First-principles data

Task: estimate the vdW-DF-cx result for the (101) surface plane of MnPt₄Ni₅ (No. 83) (9.2 Å film).
Answer: work function Φ 4.60 eV

Q: What does PET-MAD-S 1.6 (machine-learned potential) give for a neutral Ba vacancy in BaNi₂SnSb (No. 129) (30-atom cell, from the pure elements)?
A: The energy of formation is 3.55 eV.

Q: What does HSE06 give for the (101̄0) surface plane of Au₂Ag₇ (No. 189) (20.6 Å film)?
A: The density of electronic states g(E) within roughly 0.2 eV on either side of the Fermi level is 0.244 states/eV per atom.

Q: What does r²SCAN give for a thin (001)-oriented layer of RbTiSe₂ (about 8 Å thick (on the ordered crystal's own axes), with S for the outermost Se)?
A: The maximum atom-resolved spin moment is 0.872 μB.

Task: estimate the LAK result for TiSi3O8 (P3m1) (remark: doubtful: it includes the strain energy of another functional's geometry).
Answer: formation enthalpy -3.06 eV per atom

Task: estimate the PBEsol+DMFT result for a neutral S vacancy (next to 1 Al, 2 Cr and 1 Mn) in Mn₂Cr₃AlS₈ (No. 166) (28-atom cell).
Answer: maximum long-time d-shell magnetic moment in the paramagnetic phase 4.867 μB and maximum equal-time d-shell moment 4.881 μB

Task: estimate the r²SCAN result for a neutral Sr vacancy (next to 3 Ba and 5 Sr) in Ba₂Sr₇ (No. 164) (36-atom cell).
Answer: mean outward relaxation of the nearest neighbours around the defect -0.174 Å and largest host-atom relaxation distance 0.291 Å

Task: estimate the r²SCAN result for a neutral Ti vacancy (site 1 of 2) in Ti₃Ir₂NiInAl₂ (No. 38) (27-atom cell).
Answer: mean outward relaxation of the nearest neighbours around the defect -0.025 Å and largest host-atom relaxation distance 0.206 Å

Task: estimate the r²SCAN result for substitutional Co on the Ni site (site 1 of 2) in Ni₄ZnO₈ (No. 166) (1 in 8) (remark: not the ground state).
Answer: unit-cell edge length a 5.612 Å, lattice parameter c 14.67 Å, doped-site bond distance d_avg, averaged over the 6 nearest neighbours 1.923 Å and lattice volume change on a per-atom basis -1.921 %

Q: What does PBEsol give for a neutral Sb vacancy (site 3 of 3) in Sr₂CaPd₃Sb₄ (No. 115) (30-atom cell)?
A: The density of electronic states g(E) within roughly 0.4 eV on either side of the Fermi level is 0.441 states/eV per atom.

Task: estimate the LDA result for IrCo₂Al₄ (No. 65).
Answer: formation enthalpy -0.68 eV per atom

Task: estimate the PBEsol result for the (101̄1) surface plane of Zr₃O₂ (No. 167) (11.5 Å film).
Answer: density of electronic states g(E) within roughly 0.2 eV on either side of the Fermi level 0.543 states/eV per atom

Task: estimate the HSE06 result for S substituting for Se in Cu3AsSe4 (I-42m) (1 in 16).
Answer: density of electronic states g(E) within roughly 0.4 eV on either side of the Fermi level 0.041 states/eV per atom

Q: What does PBEsol give for scheelite-type YVO₄ (No. 88)?
A: The formation enthalpy is -3.07 eV per atom.

Q: What does HISS give for the (101̄0) surface plane of Sc₂ZnAl₃ (No. 194) (13.8 Å film) (remark: doubtful: it includes the strain energy of another functional's geometry)?
A: The surface energy γ is 1.42 J m⁻².

Task: estimate the r²SCAN result for a neutral Ag vacancy in CaAg₂Ge₂ (No. 139) (25-atom cell).
Answer: mean outward relaxation of the nearest neighbours around the defect -0.102 Å and largest host-atom relaxation distance 0.105 Å

Q: What does rev-vdW-DF2 give for H₄NBr phase III?
A: The mean atomic volume is 11.1 Å³ per atom.
When H4NBr (P4/nmm) is measured, the volume is 11.70 Å³/atom (diffraction).

Task: estimate the PBEsol result for a neutral Pd-on-Se antisite in Pd3Se2 (R32) (45-atom cell, Pd-rich).
Answer: energy of formation 2.16 eV

Task: estimate the HSE06 result for the (010) surface of YHOSe (P21/m) (13.8 Å film).
Answer: EA 1.97 eV

Task: estimate the r²SCAN result for Sn substituting for V (8-fold site) in V3Mn4Si (R-3m) (1 in 12) (remark: doubtful).
Answer: substitutional energy 1.52 eV

Q: What does SCAN+rVV10 give for the (101̄1) surface plane of IrRh₂In₄ (No. 166) (3.8 Å film)?
A: The work function Φ is 3.95 eV.

Q: What does BEEF-vdW give for the (110) surface plane of Zr₃AlN (No. 63) (12.8 Å film) (remark: doubtful: it includes the strain energy of another functional's geometry)?
A: The surface energy γ is 2.11 J m⁻².

Task: estimate the PBEsol result for a neutral N vacancy (site 2 of 5) in GaAl₃N₄ (No. 2) (32-atom cell, from the pure elements) (remark: doubtful: it relaxed to a cell whose proportions differ from the given one's by over 8%).
Answer: energy of formation 5.56 eV

Q: What does PBEsol give for SrMgAl3Si (P3m1)?
A: The mean atomic volume is 21.0 Å³ per atom.

Q: What does HSE12s give for a neutral Ag vacancy in CaAg₂IrF₈ (No. 10) (36-atom cell)?
A: The net spin magnetization integrated over the cell is 4 μB and the maximum atom-resolved spin moment is 0.659 μB.

Task: estimate the r²SCAN result for a thin (001)-oriented layer of Ca₃InGa (about 8 Å thick ({110} on the underlying tetragonal axes), with Y for the outermost Ca).
Answer: work function Φ 3.49 eV

Task: estimate the r2SCAN+SOC result for the (001) surface plane of SrCaInN (No. 63) (14.8 Å film).
Answer: work function Φ 3.17 eV

Q: What does PBEsol give for ZrPt₂Si₂ (No. 129)?
A: The density of electronic states g(E) within roughly 0.2 eV on either side of the Fermi level is 0.436 states/eV per atom, the Voigt–Reuss–Hill shear modulus is 67.79 GPa, the E_VRH is 182.4 GPa, the single-crystal elastic constant C11 is 267.5 GPa, the single-crystal elastic constant C12 is 152.4 GPa and the single-crystal elastic constant C13 is 156.0 GPa.

Q: What does PBEsol give for Sn2Si5C6Ge (Cm)?
A: The density of electronic states g(E) within roughly 0.4 eV on either side of the Fermi level is 0.099 states/eV per atom.

Q: What does r²SCAN give for Li substituting for Mg (site 2 of 3) in Mg3Cd3SSe5 (Cm) (1 in 9)?
A: The unit-cell edge length a is 15.62 Å, the lattice parameter b is 4.217 Å, the lattice parameter c is 10.11 Å, the doped-site bond distance d_avg, averaged over the 4 nearest neighbours is 2.550 Å and the lattice volume change on a per-atom basis is -0.535 %.

Task: estimate the PBEsol result for a thin (100)-oriented layer of Ca₃Mg₂Zn₂ (about 11 Å thick (on the ordered crystal's own axes)).
Answer: density of electronic states g(E) within roughly 0.2 eV on either side of the Fermi level 0.864 states/eV per atom

Q: What does PBEsol give for CsLaTe₂ (No. 160) (remark: doubtful)?
A: The hole effective mass (harmonic mean over directions) is 0.583 m0.